DFT results

Task: estimate the HSE06+D3 result for MgHgCd2S4 (I-42m).
Answer: calculated bandgap energy 2.3 eV

Task: estimate the PBE0 result for Bi24V2O41 (P222, orthorhombic).
Answer: calculated bandgap energy 3.6 eV

Task: estimate the r2SCAN+rVV10 result for In6WO12 (R-3, rhombohedral).
Answer: calculated bandgap energy 2.8 eV

Task: estimate the r2SCANh result for Bi11Sc12AsO48 (C2, monoclinic).
Answer: calculated bandgap energy 2.5 eV

Q: What does DFT (r2SCAN) give for Nb2Sb4O11 (P-1, triclinic)?
A: The calculated bandgap energy is 2.8 eV.

Q: What does hybrid DFT (HSE06) give for Pb15Zr16VO48 (P1, triclinic)?
A: The calculated bandgap energy is 2.4 eV.

Task: estimate the hybrid DFT (HSE06) result for Na3CaTbMo4O16 (P-1, triclinic) (remark: 4f levels left out).
Answer: calculated bandgap energy 5.3 eV

Task: estimate the hybrid DFT (HSE06) result for perovskite lanthanum lutetium oxide.
Answer: calculated bandgap energy 6.4 eV
When it is measured, the optical gap is 5.6 eV (at an unstated temperature, on a single crystal).

Q: What does r2SCAN+rVV10 give for Ag3ZnAl2 (Pmmn)?
A: The calculated bandgap energy is 0.0 eV.

Q: What does DFT (r2SCAN) give for Ni5Ga6 (P-3m1, trigonal)?
A: The calculated bandgap energy is 0.0 eV.

Q: What does DFT (r2SCAN) give for gallium monoxide (GaO) (Imm2, orthorhombic)?
A: The calculated bandgap energy is 2.1 eV.

Q: What does r2SCAN+rVV10 give for Ho5CoBi2 (Pnma, orthorhombic) (remark: 4f levels left out)?
A: The calculated bandgap energy is 0.0 eV.